Calculated properties

NbW [No. 65], (100) slab, 9.6 Å thick layer
functional: PBE
N(E) within ~0.2 eV of EF: 1.230 states/eV per atom

TiMoC [No. 156], (11-20) slab, 4.5 Å thick layer
functional: PET-OMat-S (machine-learned potential)
surface energy σ: 2.9 J m-2

GaAlAs2 [No. 31], Pb_{Al} defect, 1 of 8 replaced
functional: PET-OMat-S (machine-learned potential)
ΔE_sub: 1.7 eV

Al2Si2O7, (001) slab, thickness ≈ 9 Å, indices referred to the ordered cell
functional: PBEsol
valence band maximum below the vacuum level: 7.0 eV

SiGe [No. 156], neutral V_{Ge} defect, 36-site supercell
functional: PBE
remark: doubtful
total magnetization of the cell: 0.500 μ_B
highest spin magnetic moment among all atomic sites: 0.193 μ_B

BaCaTi2O6 [No. 123]
functional: B3LYP
computed E_gap: 3.6 eV

YNbO4 [P2/c], (001) surface, 10.5 Å film
functional: HSE06@PBE
valence band maximum below the vacuum level: 8.4 eV

NaYBi [No. 139], (100) slab, 9.6 Å thick layer
functional: PBE
workfunction: 3.3 eV

ZnCdGa4O8 [No. 216]
functional: LDA
effective mass of electrons: 0.23 m0

GaAlS3 [No. 12], (001) slab, 6.9 Å thick layer
functional: PBE
surface energy σ: 0.5 J m-2

HfMoSi [No. 62], (010) slab, 6.9 Å thick layer
functional: PBE
N(E) within ~0.2 eV of EF: 0.576 states/eV per atom

LuSi2NbO8 [No. 119]
functional: SevenNet-l3i5 (machine-learned potential)
incompressibility: 215 GPa

Sc2Al [No. 194], Si_{Al} defect, 1 of 12 replaced
functional: r2SCAN
ΔE_sub: -0.5 eV

NbS2Cl2 [C2/m], neutral Nb vacancy, 30-atom cell
functional: PBE
remark: doubtful
total magnetization of the cell: 1 μ_B

TaSn3Se8 [No. 10], isolated sheet, 1L
functional: PBEsol
N(E) within ~0.2 eV of EF: 0.155 states/eV per atom

orthorhombic germanium monosulfide [No. 62], isolated sheet, 3 monolayers
functional: HSE06
computed E_gap: 2.0 eV
measured: GeS (Pnma): band gap = 1.6 eV (nanostructure, 60 layers, absorption edge)

Zn2SeTe [No. 156]
functional: PBE
E_f: -0.6 eV atom⁻¹

WSi3C4 [No. 156], Al_{Si} defect (site 3 of 6), 5.56% Al-doped
functional: PBE
N(E) within ~0.4 eV of EF: 0.248 states/eV per atom

TaPbS2 [No. 194], O_{S} defect, 6.25% O-doped
functional: LDA
N(E) within ~0.4 eV of EF: 0.271 states/eV per atom

Heusler Co2MnGa [Fm-3m], (110) surface, 4.0 Å film
functional: PBEsol
workfunction: 4.7 eV

antimony selenide (Sb2Se3) [No. 62], isolated sheet, 2 monolayers
functional: r²SCAN+D4
valence band maximum below the vacuum level: 5.3 eV
measured: Sb2Se3 (orthorhombic, Pbnm setting, Pnma): ionisation energy = 5.13 eV ((100) face, XPS valence band edge and secondary electron cut-off)

Rb2ClI [No. 123], (110) slab, 5.8 Å thick layer
functional: revPBE+D3(BJ)
surface energy σ: 0.3 J m-2

MgHf2O5 [No. 63], (001) slab, 15.7 Å thick layer
functional: PBE
CBM depth below vacuum: 1.8 eV

D022-TiGa3 [I4/mmm], (100) surface, 3.7 Å film
functional: PBEsol
mean nearest-neighbour (NN) spacing: 2.602 Å
slab thickness between the outermost nuclei: 2.102 Å
smallest interatomic separation: 2.580 Å